Computed values

r2SCAN meta-GGA predicts that SrBaCdPbTe4 in P-1 has a volume of 36.5 Å³/atom. GGA-PBEsol gives Ti12Sn3Pb in Imm2 a volume of 17.5 Å³/atom. r2SCAN meta-GGA predicts that SrCaTa2N2O4 in Pm has a volume of 13.0 Å³/atom. r²SCAN+D3(BJ) gives Bi2Sb2S3Se3 in Pmc21 a volume of 26.4 Å³/atom. GGA-PBEsol predicts that CdHgSnSiP4 in Ama2 has a volume of 23.1 Å³/atom. HSE06 hybrid DFT gives Zr2TiPd4Sb4 in I-42m a volume of 22.0 Å³/atom. PET-MAD-S 1.6 (machine-learned potential) predicts that CaTiF6 in Fm-3m has a volume of 17.5 Å³/atom. When CaTiF6 (R-3m) is measured, the volume is 16.99 Å³/atom (diffraction). HSE06 hybrid DFT gives Na10AsPO8Te2 in P-4m2 a volume of 19.6 Å³/atom. GGA-PBEsol gives Ru2NiCu5 in P3m1 a volume of 11.9 Å³/atom. SevenNet-0 (machine-learned potential) predicts that CsCuAs in C2/m has a volume of 32.3 Å³/atom. r2SCAN meta-GGA predicts that Li2TeF6 in P-31m has a volume of 11.4 Å³/atom. r²SCAN+D3(BJ)-ATM+SOC predicts that SrAgTaS4 in P21/m has a volume of 24.4 Å³/atom. PET-OMat-S (machine-learned potential) predicts that MgPd3Au3 in P63/m has a volume of 16.7 Å³/atom. GFN1-xTB (tight binding) gives SnSi4Ge4C in Cm a volume of 20.7 Å³/atom. BEEF-vdW gives lithium aluminum diselenide in I-42d a volume of 23.7 Å³/atom. GGA-PBEsol predicts that Sr4Mg5La in P4/mmm has a volume of 34.0 Å³/atom. r2SCAN meta-GGA predicts that Ru2Ni in Cmcm has a volume of 12.5 Å³/atom. GGA-PBEsol predicts that Ga7N3As4 in R3 has a volume of 16.9 Å³/atom. GGA-PBEsol gives BaCaZnNSb in P21/m a volume of 24.3 Å³/atom. rSCAN predicts that MoSiGe in P3212 has a volume of 14.2 Å³/atom. GGA-PBEsol gives CaLa4N4 in I4/m a volume of 19.7 Å³/atom. r²SCAN+D3(BJ) predicts that Zn3As2O8 in P-1 has a volume of 11.9 Å³/atom. As measured, Zn3As2O8 (P21/c) has a volume of 13.25 Å³/atom (diffraction). PET-MAD-S 1.6 (machine-learned potential) predicts that Ag3Hg2In3Te4Se4 in P2 has a volume of 31.3 Å³/atom. MACE-MPA-0 (machine-learned potential) predicts that Nb4Fe2NiPtSn4 in I-4 has a volume of 18.3 Å³/atom.